First-principles data

## Sc₅Al₂P₇ (scandium aluminum phosphide) in C2/m, No. 12, -2% biaxial strain in the (010) plane
LAK results
density of states within about 0.4 eV of the Fermi level: 0.088 states/eV per atom

## intermetallic MnFePtNi₉ in Amm2, No. 38
DFT-PBEsol results
density of states within about 0.4 eV of the Fermi level: 1.130 states/eV per atom
spin polarisation near the Fermi level: -38.89 %
largest spin moment on one atom: 3.125 μB

## LiCuMn₄S₈ (lithium copper manganese sulfide) in F4̄3m, No. 216
DFT-r2SCAN results
density of states within about 0.4 eV of the Fermi level: 0.391 states/eV per atom
spin polarisation near the Fermi level: 69.56 %
largest spin moment on one atom: 3.337 μB

## CaPdCoP₂ (calcium palladium cobalt phosphide) in I4̄m2, No. 119
optB86b-vdW results
density of states within about 0.4 eV of the Fermi level: 0.561 states/eV per atom
largest spin moment on one atom: 1.025 μB

## CrMnOS in Pm, No. 6
DFT-PBE results
density of states within about 0.4 eV of the Fermi level: 0.396 states/eV per atom
spin polarisation near the Fermi level: -41.08 %
largest spin moment on one atom: 4.179 μB

## VW₂NbS₈ (vanadium tungsten niobium sulfide) in Pmm2, No. 25, +0.8% biaxial strain in the (010) plane
PBE+D3(BJ) results
density of states within about 0.4 eV of the Fermi level: 0.302 states/eV per atom
spin polarisation near the Fermi level: -16.35 %
largest spin moment on one atom: 0.737 μB
energy relative to the unstrained cell: 1.799 meV/atom
mean in-plane stress, positive in tension: 2.069 GPa

## paramelaconite (Cu₄O₃), +2.4% biaxial strain in the (001) plane
DFT (LDA) results
density of states within about 0.4 eV of the Fermi level: 0.470 states/eV per atom
spin polarisation near the Fermi level: 2.33 %
largest spin moment on one atom: 0.146 μB
energy relative to the unstrained cell: 3.583 meV/atom
mean in-plane stress, positive in tension: 2.758 GPa
observed: unstrained Cu4O3 (I41/amd): ordered moment 0.46 μB (single crystal, for Cu, single-crystal neutron diffraction)

## Ni₃C (nickel carbide) in Pnma, No. 62, +3.6% uniaxial strain along [001], other dimensions held
DFT-r2SCAN results
density of states within about 0.4 eV of the Fermi level: 0.687 states/eV per atom
energy relative to the unstrained cell: 11.90 meV/atom
uniaxial stress, positive in tension: 11.30 GPa

## YCu4Al8 in I4/mmm
DFT-PBE results
density of states within about 0.4 eV of the Fermi level: 0.277 states/eV per atom

## Hf₃MoTi₂N₆ (hafnium molybdenum titanium nitride) in C2/m, No. 12
DFT (LDA) results
density of states within about 0.4 eV of the Fermi level: 0.428 states/eV per atom

## TaNb4CrN6 in P3m1
vdW-DF-cx results
density of states within about 0.4 eV of the Fermi level: 0.299 states/eV per atom

## intermetallic IrPt in R3̄m, No. 166, on the lattice of IrCo
DFT-PBE results
density of states within about 0.4 eV of the Fermi level: 0.924 states/eV per atom

## MoTaS₃Se in P3̄m1, No. 164, +2.4% uniaxial strain along [11-20]
optB88-vdW results
density of states within about 0.4 eV of the Fermi level: 0.335 states/eV per atom

## Mo₃Zr₃C₂N₄ in P3̄m1, No. 164
r2SCAN+D3(BJ)-ATM results
density of states within about 0.4 eV of the Fermi level: 0.448 states/eV per atom

## Hf2VN3 in P-3m1, -2.4% biaxial strain in the (11-20) plane
DFT-r2SCAN results
density of states within about 0.4 eV of the Fermi level: 0.400 states/eV per atom
energy relative to the unstrained cell: 15.43 meV/atom
mean in-plane stress, positive in tension: -11.37 GPa

## HfZr2NbO8 in R-3m
DFT-PBE results
remark: doubtful
density of states within about 0.4 eV of the Fermi level: 0.318 states/eV per atom

## intermetallic MnFe₂Pt₃Ni₆ in Pmm2, No. 25
DFT-r2SCAN results
density of states within about 0.4 eV of the Fermi level: 0.524 states/eV per atom
spin polarisation near the Fermi level: -40.44 %
largest spin moment on one atom: 3.820 μB

## RhCo in P-6m2
WC results
density of states within about 0.4 eV of the Fermi level: 1.257 states/eV per atom
spin polarisation near the Fermi level: -15.69 %
largest spin moment on one atom: 1.828 μB

## TaSi₂C₃ in P3m1, No. 156, +1% biaxial strain in the (11-20) plane, other dimensions held
DFT-PBE results
density of states within about 0.4 eV of the Fermi level: 0.290 states/eV per atom
energy relative to the unstrained cell: 3.627 meV/atom
mean in-plane stress, positive in tension: 4.887 GPa

## Hf4MoTa5Si6 in P3
DFT-r2SCAN results
remark: doubtful: the average over energy may be far from the value at the Fermi level itself, and can even change the other way
density of states within about 0.4 eV of the Fermi level: 0.631 states/eV per atom

## NbSi₃C₄ in P3m1, No. 156
DFT (LDA) results
remark: doubtful: the average over energy may be far from the value at the Fermi level itself, and can even change the other way
density of states within about 0.4 eV of the Fermi level: 0.197 states/eV per atom

## HfNb₂Mo₃N₆ (hafnium niobium molybdenum nitride) in P3m1, No. 156, +3% uniaxial strain along [1-100]
DFT (LDA) results
density of states within about 0.4 eV of the Fermi level: 0.403 states/eV per atom

## Ta5Pt3Si8 in Pm, +2.25% biaxial strain in the (001) plane, other dimensions held
DFT-PBEsol results
density of states within about 0.4 eV of the Fermi level: 0.429 states/eV per atom
energy relative to the unstrained cell: 18.31 meV/atom
mean in-plane stress, positive in tension: 8.167 GPa

## AlGa₅N₅Sb in Cm, No. 8
DFT-PBEsol results
remark: doubtful
density of states within about 0.4 eV of the Fermi level: 0.110 states/eV per atom

## Ru₆ZrGe₃Si₃ in P6̄m2, No. 187, on the lattice of ZrCo6Ge3Si3
DFT-PBEsol results
density of states within about 0.4 eV of the Fermi level: 0.752 states/eV per atom

## In₂MnPbTe₄ (indium manganese lead telluride) in I4̄2m, No. 121
DFT-PBE results
density of states within about 0.4 eV of the Fermi level: 0.453 states/eV per atom
largest spin moment on one atom: 3.931 μB

## Co₄NiSi₁₀ (cobalt nickel silicide) in Immm, No. 71
DFT (LDA) results
density of states within about 0.4 eV of the Fermi level: 0.291 states/eV per atom

## MoW₃S₄Te₄ in Pm, No. 6, +3% uniaxial strain along [010]
r2SCAN+rVV10 results
density of states within about 0.4 eV of the Fermi level: 0.269 states/eV per atom

## Cr₂MoN₃ (chromium molybdenum nitride) in P6̄2c, No. 190
DFT-PBE results
remark: doubtful
density of states within about 0.4 eV of the Fermi level: 0.613 states/eV per atom
spin polarisation near the Fermi level: 33.27 %
largest spin moment on one atom: 1.244 μB

## intermetallic HgBi₂ in Fmmm, No. 69
DFT-PBE results
density of states within about 0.4 eV of the Fermi level: 0.391 states/eV per atom
highest zone-centre vibration of the computed cell: 101.8 cm⁻¹

## ordered NiP₀.₅As₀.₅ in Amm2, No. 38, -1.5% biaxial strain in the (001) plane
DFT-PBEsol results
density of states within about 0.4 eV of the Fermi level: 0.531 states/eV per atom
energy relative to the unstrained cell: 4.192 meV/atom
mean in-plane stress, positive in tension: -3.297 GPa

## RuCo3Si8 in Cmmm
DFT-PBEsol results
density of states within about 0.4 eV of the Fermi level: 0.400 states/eV per atom